First-principles data

TlI (space group Fm-3m), (110) surface, 15.1 Å film / PET-MAD-S 1.6 (machine-learned potential) / surface energy: 0.16 J/m²
C1 Si5 (space group Imm2), neutral antisite C on the Si sublattice (CSi) (next to 2 C), in the silicon-rich limit, using a cell of 30 atoms / DFT-LDA (remark: doubtful: it includes the strain energy of another functional's geometry) / formation energy E_f: 2.94 eV
As3 Ca2 Cs1 Rb4 (space group I4/mmm), neutral vacant As site (VAs) (4-fold site), 30-atom host supercell / DFT (PBE) / calculated ε(lowest unoccupied) − ε(highest occupied): 0.000 eV
Al1 F5 Fe1 (space group Immm) / DFT (PBEsol) / lattice parameter a: 3.573 angstrom / cell length b: 6.195 angstrom / cell parameter along the c axis: 7.445 angstrom / theoretical density: 3.583 g/cc / average nearest-neighbor distance ⟨d_NN⟩: 1.822 angstrom / shortest interatomic contact: 1.787 angstrom; vs measured: a = 3.557, b = 6.203, c = 7.429 Å (diffraction, on the paper's own axes)
Cl3 K1 Na2(010) (space group Immm), film 11.8 angstroms in thickness / WC / calculated direct band gap: 5.203 eV
w-BN(11-20) (space group P6_3mc), film 12.7 angstroms in thickness / TPSS (remark: doubtful: it includes the strain energy of another functional's geometry) / surface energy: 2.27 J/m²
Ge4 Si1 Sn3 (space group P-43m), Sb-for-Si substitution (SbSi), 1 of 4 replaced / DFT (PBEsol) / energy of substitution: 0.44 eV
Rh (space group Fm-3m) / DFT (PBEsol) / electronic DOS in a window of about ±0.4 eV centered on the Fermi energy: 1.341 states/eV per atom
Co1 Ni1 Si4(100) (space group C2/m), film 6.2 angstroms in thickness / r2SCAN+rVV10 (remark: doubtful: it includes the strain energy of another functional's geometry) / surface energy: 1.68 J/m²
InAl2As2Sb (space group Cm) / PBE0@PBE / calculated bandgap: 1.91 eV
Cr3Te4 (space group C2/m), (110) surface, 3.7 Å film / DFT (PBE) (remark: doubtful: it includes the strain energy of another functional's geometry) / surface energy: 0.36 J/m²
F3 H5 Mg2 Zn2 (space group Cm) / PET-MAD-S 1.6 (machine-learned potential) / bulk modulus: 73 GPa
Co3 Ir2(001) (space group Immm), film 12.9 angstroms in thickness / CHGNet 0.3.0 (machine-learned potential) / surface energy: 2.16 J/m²
Ni1 Pd5 (space group P-3m1), Li-for-Pd substitution (LiPd) (site 1 of 3), 1 of 20 replaced / DFT (PBE) (remark: doubtful) / net spin magnetisation per cell: 8.958 μ_B
Al1 Ga3 O6 (space group Cm), neutral vacant O site (VO) (site 5 of 6), 30-atom supercell, referenced to the pure elements / optB88-vdW (remark: doubtful: it includes the strain energy of another functional's geometry) / formation energy E_f: 5.74 eV
Hf2TiC3 (space group P-3m1), (10-10) surface, 5.5 Å film / DFT (PBE) (remark: doubtful: it includes the strain energy of another functional's geometry) / surface energy: 3.82 J/m²